Compound & Space group & Case & Method & Result & experimental value \\
\hline
ordered Ta₀.₅Nb₀.₅SbO₅ & #6 & (001) biaxial strain, ε = +1.2% & GGA-PBEsol & maximum first-shell Nb–neighbour separation r_max 2.244 angstrom; out-of-plane strain ε⊥ for the (001) orientation -0.931 % & - \\
ScIn2P2As & P-6m2 & at 1.5 GPa & PBE+D3(BJ) & electronic DOS in a window of about ±0.2 eV centered on the Fermi energy 0.141 states/eV per atom & - \\
ordered W₀.₂₅Mo₀.₇₅Te₂ & #44 & - & r2SCAN+rVV10 & calculated VBM–CBM gap 0.84 eV & - \\
rock-salt tin antimonide & #225 & +1% uniaxial deformation along [001] & GGA-PBEsol & atomic volume 28.5 Å3/atom & unstrained SnSb (Fm-3m): volume 28.79 Å³/atom (diffraction) \\
BaTi₂SnO₆ & #225 & constrained to the PbTi₂SnO₆ lattice & GGA-PBE & calculated VBM–CBM gap 1.46 eV & - \\
ordered Sc₀.₅Ga₀.₅N & #123 & constrained to the ScAlN₂ lattice & PET-OMAD-S (machine-learned potential) & elastic stiffness constant C44 153.3 GPa & - \\
BaBi₂Co₂O₇ & #5 & - & PBE+U & a 10.18 angstrom; b lattice parameter 5.425 angstrom; lattice constant c 8.541 angstrom; conventional unit-cell parameter β 113.8 deg & - \\
YSc6InN8 & C2/m & +1.6% uniaxial strain along [001] & SevenNet-0 (machine-learned potential) & atomic volume 12.2 Å3/atom & - \\